PBE+SOC gives bcc rubidium (at 4.5 GPa) a near-Fermi-level density of states (DOS, window half-width ≈ 0.2 eV) of 0.937 states/eV per atom and an average electron speed at the Fermi level of 5.643 10⁵ m/s. DFT-PBE predicts that PtTe2 (P-3m1) has a near-Fermi-level density of states (DOS, window half-width ≈ 0.2 eV) of 0.415 states/eV per atom and an average electron speed at the Fermi level of 5.350 10⁵ m/s. DFT-PBEsol gives HfWC (P3m1, trigonal) a near-Fermi-level density of states (DOS, window half-width ≈ 0.2 eV) of 0.363 states/eV per atom, an average electron speed at the Fermi level of 2.261 10⁵ m/s, a Hill-averaged shear modulus G_H of 115.0 GPa, a VRH Young's modulus of 298.7 GPa, a single-crystal elastic constant C11 of 438.6 GPa and a single-crystal elastic constant C12 of 160.9 GPa. AM05 predicts that L21 ZrCu₂In has a near-Fermi-level density of states (DOS, window half-width ≈ 0.2 eV) of 0.326 states/eV per atom and an average electron speed at the Fermi level of 6.966 10⁵ m/s. DFT-PBE gives D022 TiAl3 (I4/mmm) (+0.75% biaxial strain in the (001) plane) a near-Fermi-level density of states (DOS, window half-width ≈ 0.2 eV) of 0.451 states/eV per atom, an average electron speed at the Fermi level of 4.484 10⁵ m/s, an energy relative to the unstrained structure of 1.595 meV/atom and a mean in-plane stress σ_∥ (positive = tensile) of 1.880 GPa. DFT-r2SCAN predicts that tetragonal cesium superoxide (+2% biaxial strain in the (110) plane) has a near-Fermi-level density of states (DOS, window half-width ≈ 0.2 eV) of 2.242 states/eV per atom, an average electron speed at the Fermi level of 0.846 10⁵ m/s, a direction-averaged Drude plasma frequency of 1.686 eV, a ρ_0λ averaged over transport directions of 14.77 10⁻¹⁶ Ω m², an energy relative to the unstrained structure of 3.564 meV/atom and a mean in-plane stress σ_∥ (positive = tensile) of 1.016 GPa. DFT-PBE gives B1 hafnium carbide a near-Fermi-level density of states (DOS, window half-width ≈ 0.2 eV) of 0.141 states/eV per atom, a direction-averaged Drude plasma frequency of 3.541 eV and a ρ_0λ averaged over transport directions of 27.43 10⁻¹⁶ Ω m². DFT-PBE gives fluorite-type AuIn₂ (-0.5% uniaxial strain along [001]) a near-Fermi-level density of states (DOS, window half-width ≈ 0.2 eV) of 0.351 states/eV per atom, an average electron speed at the Fermi level of 11.63 10⁵ m/s, an energy relative to the unstrained structure of 0.074 meV/atom and a uniaxial stress (+ tensile, − compressive) of -0.185 GPa. DFT (LDA) predicts that L12 Ag₃Mg has a near-Fermi-level density of states (DOS, window half-width ≈ 0.2 eV) of 0.277 states/eV per atom and an average electron speed at the Fermi level of 11.97 10⁵ m/s. DFT-PBE gives LiAg₇ (Fm3̄m, cubic) (on the lattice of LiPt7) a near-Fermi-level density of states (DOS, window half-width ≈ 0.2 eV) of 0.286 states/eV per atom. DFT (LDA) predicts that Li₂AgIn (F4̄3m, cubic) has a near-Fermi-level density of states (DOS, window half-width ≈ 0.2 eV) of 0.308 states/eV per atom and an average electron speed at the Fermi level of 10.57 10⁵ m/s. r2SCAN+D3(BJ) predicts that hcp Cd (P63/mmc) (remark: doubtful) has a near-Fermi-level density of states (DOS, window half-width ≈ 0.2 eV) of 0.197 states/eV per atom. DFT-PBE gives shandite-type Ni3Sn2S2 (R-3m) a near-Fermi-level density of states (DOS, window half-width ≈ 0.2 eV) of 0.520 states/eV per atom. optB86b-vdW gives cobalt aluminide (Pm3̄m, cubic) (on the lattice of IrAl) a near-Fermi-level density of states (DOS, window half-width ≈ 0.2 eV) of 0.607 states/eV per atom, an average electron speed at the Fermi level of 2.667 10⁵ m/s, a largest single-site spin moment (m_max) of 0.071 μ_B, a direction-averaged Drude plasma frequency of 3.636 eV and a ρ_0λ averaged over transport directions of 17.61 10⁻¹⁶ Ω m². DFT-r2SCAN predicts that Ti (Fm-3m) has a near-Fermi-level density of states (DOS, window half-width ≈ 0.2 eV) of 1.570 states/eV per atom, an average electron speed at the Fermi level of 3.472 10⁵ m/s, a direction-averaged Drude plasma frequency of 5.646 eV and a ρ_0λ averaged over transport directions of 5.935 10⁻¹⁶ Ω m². In the lab, Ti (P63/mmc) shows a plasma energy of 2.52 eV (Drude fit by eye to infrared optical constants). DFT-r2SCAN gives W₅Ti₃ (R32, rhombohedral) (on the lattice of W5Mo3) a near-Fermi-level density of states (DOS, window half-width ≈ 0.2 eV) of 1.037 states/eV per atom. DFT-PBE predicts that rutile-type ruthenium dioxide (+1.5% biaxial strain in the (001) plane) has a near-Fermi-level density of states (DOS, window half-width ≈ 0.2 eV) of 0.632 states/eV per atom, an energy relative to the unstrained structure of 5.777 meV/atom and a mean in-plane stress σ_∥ (positive = tensile) of 5.505 GPa. DFT-PBE gives rock-salt scandium arsenide (Fm3̄m, cubic) (+1% biaxial strain in the (001) plane) a near-Fermi-level density of states (DOS, window half-width ≈ 0.2 eV) of 0.136 states/eV per atom, an energy relative to the unstrained structure of 2.584 meV/atom and a mean in-plane stress σ_∥ (positive = tensile) of 2.019 GPa. DFT-PBEsol predicts that Ta₃HfC₄ (I4/mmm, tetragonal) has a near-Fermi-level density of states (DOS, window half-width ≈ 0.2 eV) of 0.283 states/eV per atom, a Hill-averaged shear modulus G_H of 222.8 GPa, a VRH Young's modulus of 543.1 GPa, a single-crystal elastic constant C11 of 712.4 GPa, a single-crystal elastic constant C12 of 129.3 GPa and a single-crystal elastic constant C13 of 124.2 GPa. DFT (LDA) gives Ru2RhPt (I4/mmm) a near-Fermi-level density of states (DOS, window half-width ≈ 0.2 eV) of 1.202 states/eV per atom and an average electron speed at the Fermi level of 4.955 10⁵ m/s. LAK gives A15 trivanadium silicide (Pm3̄n, cubic) a near-Fermi-level density of states (DOS, window half-width ≈ 0.2 eV) of 1.378 states/eV per atom. DFT-r2SCAN gives B1 hafnium nitride (-1.2% biaxial strain in the (110) plane) a near-Fermi-level density of states (DOS, window half-width ≈ 0.2 eV) of 0.294 states/eV per atom, an average electron speed at the Fermi level of 11.11 10⁵ m/s, a direction-averaged Drude plasma frequency of 9.426 eV, a ρ_0λ averaged over transport directions of 6.504 10⁻¹⁶ Ω m², an energy relative to the unstrained structure of 5.956 meV/atom and a mean in-plane stress σ_∥ (positive = tensile) of -6.875 GPa. In the lab, HfN (Fm-3m) shows a plasma energy of 7.3 eV (film, 295 K, Drude-Lorentz fit to published optical spectra). DFT-PBEsol predicts that TiAl₂ (P3̄m1, trigonal) has a near-Fermi-level density of states (DOS, window half-width ≈ 0.2 eV) of 0.942 states/eV per atom and an average electron speed at the Fermi level of 3.760 10⁵ m/s. DFT-r2SCAN gives Ni₃CdN (Pm3̄m, cubic) (+3% biaxial strain in the (001) plane) a near-Fermi-level density of states (DOS, window half-width ≈ 0.2 eV) of 0.611 states/eV per atom, a direction-averaged Drude plasma frequency of 3.447 eV, a free-carrier plasma energy in the ab plane of 3.332 eV, a Drude plasma energy ħω_p along the c axis of 3.667 eV, a ρ_0λ averaged over transport directions of 14.26 10⁻¹⁶ Ω m² and an in-plane ρλ product of 15.65 10⁻¹⁶ Ω m².